DFT results

Task: estimate the DFT-PBEsol result for Ti4AlN3 (P6_3/mmc).
Answer: volume 11.1 Å³ per atom
In the lab, it shows a volume of 11.33 Å³/atom (diffraction).